YAlO3 in P3m1, 4 GPa / vdW-DF-cx / softest optical mode frequency at q = 0 (negative if unstable): 159.1 cm⁻¹
delta-WN, (0001) plane strained biaxially by +1.2% / r2SCAN / V/N: 10.4 Å3/atom [experimental value: unstrained WN (P-6m2): volume = 10.23 Å³/atom (diffraction)]
YK2Te2F in Cmmm / MS2 / orientationally averaged effective hole mass (harmonic average): 0.568 m_e
Ni5Co4Pd in P4/m / MACE-MPA-0 (machine-learned potential) (remark: without LO-TO splitting) / highest Γ-point phonon frequency: 268 cm⁻¹
In2Ag2CsAs3 in P-4m2, (001) plane strained biaxially by -0.75% / HSE06 / calculated bandgap energy: 0.00 eV
Ti3Sr2BaO9 in P4/mmm, (001) plane strained biaxially by +1.6% / HSE03 / calculated bandgap energy: 2.82 eV
Na3As-type Na3Sb, (0001) plane strained biaxially by -1.5% / r2SCAN / calculated bandgap energy: 1.02 eV [experimental value: Na3Sb (hexagonal, Na3As type, P63/mmc): band gap = 1.1 eV (n-type)]
BaCuPbO4 in I4mm, +2.25% biaxial strain in the (100) plane, other dimensions held / PBEsol / average nearest-neighbour interatomic distance: 2.116 Å / d_min(Ba–first shell): 2.611 Å / d_max from Ba to its first coordination shell: 2.852 Å
1T-PtSe2 in P-3m1 / PBE+D3(BJ) / compression modulus: 70 GPa
HfZrO4 in P-4m2, +1.5% biaxial strain in the (001) plane, other dimensions held / SevenNet-0+D3(BJ) (machine-learned potential) / strain energy per atom: 8.780 meV per atom / mean biaxial stress (tension positive): 8.178 GPa
TiHf2O6 in P-3m1, with the lattice vectors of Hf2ZrO6 / LDA (VWN) / orientationally averaged effective hole mass (harmonic average): 0.698 m_e
Pt2AuCuAl12 in P3m1, at 20 GPa / r2SCAN / V/N: 14.1 Å3/atom
TaRbCs2O8 in I-42m / r2SCAN / V/N: 18.3 Å3/atom
WTaSe4 in P-6m2 / LDA / density of states within about 0.2 eV of the Fermi energy: 0.445 states/eV per atom
VWTa4C6 in P3m1, (0001) plane strained biaxially by -2.4% / PBEsol / density of states within about 0.4 eV of the Fermi energy: 0.375 states/eV per atom
Co3Ca2As4 in I4/mmm / PBE / highest spin moment of any atom: 0.210 μB
B27 TiSi, uniaxial [001] strain of +2% / PBE (remark: without LO-TO splitting) / highest Γ-point phonon frequency: 445 cm⁻¹
Nb3MoCo8 in P-4m2 / r2SCAN (remark: doubtful) / V/N: 12.8 Å3/atom
SnSi2 in Imm2 / r2SCAN / orientationally averaged effective hole mass (harmonic average): 0.152 m_e
Ta5B6 in Cmmm / PBE (remark: doubtful: it includes the strain energy of another functional's geometry) / E_f: -0.79 eV per atom
ordered Sn0.25Ge0.75 in P63mc, (0001) plane strained biaxially by -1% / GFN1-xTB (tight binding) (remark: without LO-TO splitting) / highest Γ-point phonon frequency: 238 cm⁻¹
HfSi4C3Ge2 in I-4m2 / MACE-MPA-0 (machine-learned potential) / softest optical mode frequency at q = 0 (negative if unstable): 50.59 cm⁻¹
TaZr2HfN4 in P3m1 / PET-OMAD-S (machine-learned potential) / Voigt–Reuss–Hill shear modulus: 145.5 GPa / Young's modulus (Voigt–Reuss–Hill average): 366.2 GPa / C11: 460.1 GPa / C12: 151.8 GPa / C13: 149.4 GPa / C33: 450.0 GPa
W3Ta in P2/m / SevenNet-0 (machine-learned potential) / compression modulus: 282 GPa